Calculated properties

PBE gives TiTa2NbO8 [Pmmm] a volume of 11.8 Å³ per atom.
PBE gives NaMgAs [P4/nmm] (-2.4% biaxial strain in the (001) plane) a volume of 22.6 Å³ per atom. In experiments on unstrained NaMgAs (P4/nmm), the volume is 23.26 Å³/atom (diffraction).
SCAN gives ordered Si₀.₅Ge₀.₅ [P3m1, #156] a volume of 21.3 Å³ per atom.
PBE predicts that full-Heusler Co₂FeGe has a volume of 11.8 Å³ per atom.
rigid-ion Morse (force field) gives BaSrZr₂O₆ [P4/mmm, #123] ((110) biaxial strain, ε = -1.6%) a volume of 14.3 Å³ per atom.
PET-OMAD-S (machine-learned potential) predicts that LiLaTiO₄ [P4/nmm, #129] ((001) biaxial strain, ε = -2.25%) (remark: doubtful: it relaxed to a cell whose proportions differ from the given one's by over 8%) has a volume of 11.6 Å³ per atom. Experimentally, unstrained LiLaTiO4 (P4/nmm) has a volume of 12.28 Å³/atom (diffraction).
SevenNet-l3i5 (machine-learned potential) predicts that hcp Ag [P63/mmc] has a volume of 18.1 Å³ per atom. Experiment gives it a volume of 17.81 Å³/atom (diffraction).
PBE gives Co₂Pd [P3̄m1, #164] (under uniaxial strain of +0.75% in the [0001] direction) a volume of 12.6 Å³ per atom.
optB88-vdW predicts that Pb6HgZnSe8 [P2/m] has a volume of 29.8 Å³ per atom.
PET-MAD-S 1.6 (machine-learned potential) predicts that Pt6InBi [P4/mmm] has a volume of 16.9 Å³ per atom.
PBEsol gives K3FeF6 [Fm-3m] a volume of 17.0 Å³ per atom.
LDA predicts that TiSnS₄ [C2/m, #12] has a volume of 19.5 Å³ per atom.